First-principles data

| Compound | Space group | Case | Method | Remark | Result | experimental value |
|---|---|---|---|---|---|---|
| Co₂VSi₂ | I4/mmm, no. 139 | - | PET-OMat-S (machine-learned potential) | - | formation energy -0.4 eV per atom | - |
| potassium hydrogen difluoride (KHF₂) | C2/m, no. 12 | on the lattice of TlHF2 | PBEsol | - | shear modulus (Hill average) 6.92 GPa; Young's modulus (Hill average) 17.19 GPa; Poisson's ratio (Hill average) 0.243; longitudinal speed of sound in a polycrystal 3.468 km/s; transverse speed of sound in a polycrystal 2.022 km/s | - |
| BaNiO2 | P3121 | spins up-up-down | mBEEF | doubtful | energy relative to the parallel start 16.00 meV per Ni atom | - |
| MgTe | F-43m | -1.5% uniaxial strain along [111] | LDA | - | volume 32 Å³ per atom | unstrained MgTe (P63mc): volume = 33.00 Å³/atom (diffraction) |
| C₃₂H₂₆N₂O₄ | P-1, no. 2 | - | r2SCAN+D3(BJ) | doubtful: the cell isn't fully relaxed | bulk modulus 14 GPa | - |
| Co5Al4Sn | P4/mmm | - | PBEsol | - | density of states within about 0.2 eV of the Fermi level 0.500 states/eV per atom | - |
| V₈CrRe | C2/m, no. 12 | - | PBEsol | - | density of states within about 0.2 eV of the Fermi level 1.248 states/eV per atom; shear modulus (Hill average) 53.57 GPa; Young's modulus (Hill average) 148.9 GPa; Poisson's ratio (Hill average) 0.390; longitudinal speed of sound in a polycrystal 5.962 km/s; transverse speed of sound in a polycrystal 2.534 km/s | - |
| TaTiRu₂ | Pmma, no. 51 | +1.5% biaxial strain in the (010) plane, other dimensions held | r²SCAN | - | density of states within about 0.2 eV of the Fermi level 0.595 states/eV per atom; energy relative to the unstrained cell 9.510 meV/atom; mean in-plane stress, positive in tension 6.876 GPa | - |